{"compound": "Al1 Cr1 Fe2", "space_group": "Fm3̄m", "method": "r2SCAN meta-GGA", "theoretical band gap [eV]": 0.0}
{"compound": "Ba2 O6 Pb1 Zr1", "space_group": "Fm3̄m", "method": "HSE06@PBE", "theoretical band gap [eV]": 3.6}
{"compound": "niobium iron antimonide", "space_group": "F4̄3m", "method": "LDA (VWN)", "theoretical band gap [eV]": 0.5, "expt.": "band gap = 0.51 eV (at an unstated temperature, from high-temperature transport measurements)"}
{"compound": "Ge1 Hf1 O8 Si2", "space_group": "Pmmm", "system": "uniaxial strain ε = +1.2% along [100]", "method": "GLLB-SC", "theoretical band gap [eV]": 3.9}
{"compound": "cubic strontium titanium trioxide", "system": "-4.5% biaxial strain parallel to (111)", "method": "RPBE", "theoretical band gap [eV]": 1.8, "expt.": "unstrained SrTiO3 (cubic perovskite, Pm-3m): band gap = 3.25 eV"}
{"compound": "Cr1 O6 Pr2 V1", "space_group": "P4/mmm", "method": "TPSS", "theoretical band gap [eV]": 0.0}
{"compound": "LiNbO3-type ZnGeO3", "space_group": "R3c", "system": "-2% biaxial strain in the (0001) plane", "method": "HSE06@PBE", "theoretical band gap [eV]": 3.7}
{"compound": "wurtzite gallium mononitride", "system": "using the AlN cell parameters", "method": "HSEsol", "theoretical band gap [eV]": 3.7, "expt.": "unstrained GaN (wurtzite, P63mc): band gap = 3.4 eV (optical)"}
{"compound": "Pb4 S1 Se3", "space_group": "P4/mmm", "method": "PBE+SOC", "remark": "doubtful: the gap is so narrow that the bands may be crossed or inverted", "theoretical band gap [eV]": 0.1}
{"compound": "CaAl2ZrO6", "space_group": "P4/mmm", "system": "on the lattice of SrAl2ZrO6", "method": "HSE06@PBE", "theoretical band gap [eV]": 3.6}
{"compound": "In1 N4 Sc2 Y1", "space_group": "I4/mmm", "system": "uniaxial strain ε = -4.5% along [110]", "method": "GGA-PBE", "theoretical band gap [eV]": 0.5}
{"compound": "pyrite-type PtSb2", "space_group": "Pa-3", "system": "+2% biaxial strain in the (001) plane", "method": "r2SCAN meta-GGA", "theoretical band gap [eV]": 0.0, "expt.": "unstrained PtSb2 (Pa-3): band gap = 0.11 eV (single crystal, thermal gap, from intrinsic region 120-300 K, resistivity vs temperature)"}
{"compound": "Co1 Fe2 Ni1", "space_group": "Fm3̄m", "system": "pressurized to 3 GPa", "method": "rVV10", "theoretical band gap [eV]": 0.0}
{"compound": "Al1 In1 Pd1", "space_group": "F4̄3m", "method": "SCAN", "theoretical band gap [eV]": 0.0}
{"compound": "Ba2 O6 Ti1 Zr1", "space_group": "P4mm", "system": "+2% strain along [100], no Poisson relaxation", "method": "HSE03", "theoretical band gap [eV]": 3.7, "expt.": "unstrained Ba2 O6 Ti1 Zr1 (alloy, Pm-3m): band gap = 3.3 eV (diffuse reflectance)"}
{"compound": "Bi1 Hf2 Na1 O6", "space_group": "R3", "system": "pressurized to 4 GPa", "method": "HSEsol", "theoretical band gap [eV]": 4.1}
{"compound": "Co2 Ta1", "space_group": "Fd3̄m", "system": "+1% biaxial strain parallel to (111)", "method": "GGA-PBEsol", "theoretical band gap [eV]": 0.0}
{"compound": "orthorhombic zinc silicon nitride", "space_group": "Pna2₁", "method": "HSE06@PBE", "theoretical band gap [eV]": 4.7}
{"compound": "LaTa3O9", "space_group": "C2/m", "system": "+2% uniaxial strain along [010]", "method": "GGA-PBE", "theoretical band gap [eV]": 2.3, "expt.": "unstrained LaTa3O9 (perovskite): band gap = 3.87 eV"}
{"compound": "Ge4NF4Cl", "system": "sheet", "method": "SCAN", "theoretical band gap [eV]": 3.4}
{"compound": "Na1 O6 Pb2 Y1", "space_group": "P4/mmm", "system": "using the NaYSn₂O₆ cell parameters", "method": "DFT-LDA", "theoretical band gap [eV]": 0.0}
{"compound": "NaCl-type sodium iodide", "system": "pressurized to 3 GPa", "method": "HSE06 hybrid DFT", "theoretical band gap [eV]": 5.1, "expt.": "NaI (Fm-3m) at ambient pressure: band gap = 5.9 eV"}
{"compound": "Br1 Cl1 Cs2", "space_group": "P4/mmm", "system": "-1.5% biaxial strain parallel to (001)", "method": "GW (G₀W₀@PBEsol)", "theoretical band gap [eV]": 7.2}
{"compound": "Al8 As7 Sb1", "space_group": "Pmm2", "method": "GGA-PBEsol", "theoretical band gap [eV]": 0.9}